DFT results

- KMnO4 (R3m), no spin: r2SCAN volume 17 Å³/atom; vs observed: KMnO4 (Pnma): volume 16.20 Å³/atom (diffraction)
- Cs3Mo2Br9 (R3m, #160): r2SCAN volume 35 Å³/atom; vs observed: Cs3Mo2Br9 (P63/mmc): volume 33.06 Å³/atom (diffraction)
- ScInZr2S6 (P63/mcm): r2SCAN+rVV10 volume 26 Å³/atom
- gallium oxyhydroxide (I4_1md, #109): r2SCAN volume 9 Å³/atom; vs observed: GaO(OH) (Pnma): volume 8.19 Å³/atom (diffraction)
- LaAu2Ga2 (P4/nmm, #129), spin-paired calculation: r2SCAN volume 21 Å³/atom
- CoGeO3 (Fdd2): r2SCAN+U volume 11 Å³/atom; vs observed: CoGeO3 (C2/c): volume 11.11 Å³/atom (diffraction)
- NiVO3 (Pnma, #62): r2SCAN+rVV10 volume 10 Å³/atom
- PbLaO2(NO3) (Cm, #8): vdW-DF-cx volume 15 Å³/atom
- MgCO3 (Pnma): PBE volume 10 Å³/atom; vs observed: MgCO3 (R-3c): volume 9.31 Å³/atom (297 K, diffraction)
- LuCo4B (Cmmm), no spin: r2SCAN volume 11 Å³/atom
- UMnPO (P4/nmm, #129): r2SCAN+rVV10 volume 15 Å³/atom
- Ni9O8F2 (C2/m, #12): r2SCAN+U volume 10 Å³/atom
- Ba3CrS5 (I4/mcm): PBE volume 27 Å³/atom
- monoclinic FeNbO4 (P2/c): r2SCAN+U volume 11 Å³/atom; vs observed: volume 10.82 Å³/atom (diffraction)
- Tl2PbSb2O5 (Imm2): vdW-DF-cx volume 20 Å³/atom
- AgNiF3 (Pnma): r2SCAN+U volume 12 Å³/atom
- NiCo(OH)6 (P1, #1): r2SCAN+U+rVV10 volume 7 Å³/atom
- Cu2ZnTiS4 (Pma2, #28): r2SCAN volume 21 Å³/atom
- Na2LaBiTe4 (C2): r2SCAN+rVV10 volume 33 Å³/atom
- Hf5Sn2Te4S8 (C2/m, #12): r2SCAN+rVV10 volume 27 Å³/atom
- SrCoNi4 (Cmmm, #65): r2SCAN volume 14 Å³/atom
- Sc3Cu2Sn3 (P3m1), no spin: r2SCAN volume 22 Å³/atom
- Sc6FeSb2 (P-62m, #189): r2SCAN volume 22 Å³/atom; vs observed: volume 21.81 Å³/atom (diffraction)
- MnOs (Pmma): r2SCAN volume 13 Å³/atom
- Ti5Fe4Al7 (P4mm, #99): PBE volume 14 Å³/atom
- LiCuPtI6 (C2, #5): r2SCAN+rVV10 volume 31 Å³/atom
- Cs2AgSbF11 (P1): r2SCAN volume 18 Å³/atom
- SmBiTe (P4/nmm, #129): r2SCAN+rVV10 volume 30 Å³/atom
- KMgSb (P4/nmm, #129): rev-vdW-DF2 volume 32 Å³/atom; vs observed: volume 31.65 Å³/atom (diffraction)
- EuZrN2 (R-3m): r2SCAN volume 14 Å³/atom
- CaLa2Se4 (I-42d): r2SCAN+rVV10 volume 26 Å³/atom
- AgVF7 (Cmcm, #63): r2SCAN+U volume 16 Å³/atom